Simulation summary

DFT (LDA) run on ordered AlTe0.5Se0.5 (R3m) finished: elastic constant C13 = 11.24 GPa, elastic constant C33 = 31.04 GPa, elastic constant C44 = 8.08 GPa, Poisson's ratio (Hill average) = 0.256
DFT (PBE) run on YInN2 (R-3m) finished: elastic constant C13 = 81.00 GPa, elastic constant C33 = 284.4 GPa, elastic constant C44 = 60.91 GPa, Poisson's ratio (Hill average) = 0.290, longitudinal speed of sound in a polycrystal = 6.098 km/s, transverse speed of sound in a polycrystal = 3.316 km/s
DFT (PBE) run on Y2ScAlN4 (I4/mmm) finished: elastic constant C13 = 99.33 GPa, elastic constant C33 = 342.2 GPa, elastic constant C44 = 138.5 GPa
DFT (PBEsol) run on SrMgS2 (R-3m) finished: elastic constant C13 = 40.88 GPa, elastic constant C33 = 113.6 GPa, elastic constant C44 = 41.66 GPa, Poisson's ratio (Hill average) = 0.261, longitudinal speed of sound in a polycrystal = 5.774 km/s, transverse speed of sound in a polycrystal = 3.283 km/s
DFT (LDA) run on ScInN2 (P4/mmm) finished: elastic constant C13 = 135.7 GPa, elastic constant C33 = 335.9 GPa, elastic constant C44 = 133.7 GPa
PBE+D3(BJ) run on TiAsCl (P3m1) finished: elastic constant C13 = 10.95 GPa, elastic constant C33 = 49.77 GPa, elastic constant C44 = 14.04 GPa
DFT (PBEsol) run on Cd6S5Se (P-4m2) finished: elastic constant C13 = 53.34 GPa, elastic constant C33 = 72.05 GPa, elastic constant C44 = 25.25 GPa, Poisson's ratio (Hill average) = 0.369, longitudinal speed of sound in a polycrystal = 4.063 km/s, transverse speed of sound in a polycrystal = 1.852 km/s
DFT (PBEsol) run on hcp Hf finished: elastic constant C13 = 78.60 GPa, elastic constant C33 = 214.1 GPa, elastic constant C44 = 51.66 GPa, Poisson's ratio (Hill average) = 0.300, longitudinal speed of sound in a polycrystal = 3.795 km/s, transverse speed of sound in a polycrystal = 2.027 km/s; vs experimental value: C13 66.1 GPa (single crystal, 298 K), C33 204.4 GPa (single crystal), C44 55.7 GPa, Poisson's ratio 0.28 (Voigt-Reuss-Hill average from elastic constants), longitudinal speed of sound 3840 m/s, or 3.84 km/s (polycrystal), transverse speed of sound 2000 m/s, or 2 km/s (hcp)
DFT (LDA) run on GaAl2AsSb2 (P3m1) finished: elastic constant C13 = 31.61 GPa, elastic constant C33 = 121.4 GPa, elastic constant C44 = 29.80 GPa, Poisson's ratio (Hill average) = 0.263, Vickers hardness (empirical estimate) = 5.171 GPa, longitudinal speed of sound in a polycrystal = 4.805 km/s
PBE+D3(BJ) run on Al4TeSe2S (P3m1) finished: elastic constant C13 = 9.75 GPa, elastic constant C33 = 35.04 GPa, elastic constant C44 = 9.34 GPa
DFT (PBEsol) run on KTlI2 (P-3m1) finished: elastic constant C13 = 12.04 GPa, elastic constant C33 = 23.49 GPa, elastic constant C44 = 10.97 GPa, Poisson's ratio (Hill average) = 0.329, longitudinal speed of sound in a polycrystal = 2.132 km/s, transverse speed of sound in a polycrystal = 1.075 km/s
DFT (PBEsol) run on Sc2InGaO6 (P-3m1) finished: elastic constant C13 = 85.66 GPa, elastic constant C33 = 264.6 GPa, elastic constant C44 = 63.40 GPa
DFT (PBEsol) run on GeCuPF (P4/mmm), on the lattice of SnCuPF finished: elastic constant C13 = 30.37 GPa, elastic constant C33 = 242.1 GPa, elastic constant C44 = 29.02 GPa, Poisson's ratio (Hill average) = 0.201, longitudinal speed of sound in a polycrystal = 4.314 km/s, transverse speed of sound in a polycrystal = 2.640 km/s
DFT (PBEsol) run on In2Te5 (I4/m) finished: elastic constant C13 = 8.80 GPa, elastic constant C33 = 54.34 GPa, elastic constant C44 = 12.28 GPa, Poisson's ratio (Hill average) = 0.197, longitudinal speed of sound in a polycrystal = 2.563 km/s, transverse speed of sound in a polycrystal = 1.575 km/s
DFT (PBEsol) run on Pb2HfTiO6 (R3m) finished: elastic constant C13 = 85.56 GPa, elastic constant C33 = 217.3 GPa, elastic constant C44 = 24.82 GPa, Poisson's ratio (Hill average) = 0.361, longitudinal speed of sound in a polycrystal = 4.658 km/s, transverse speed of sound in a polycrystal = 2.172 km/s
PBE+D3(BJ) run on ordered AlSe0.5S0.5 (R3m) finished: elastic constant C13 = 9.46 GPa, elastic constant C33 = 36.30 GPa, elastic constant C44 = 9.02 GPa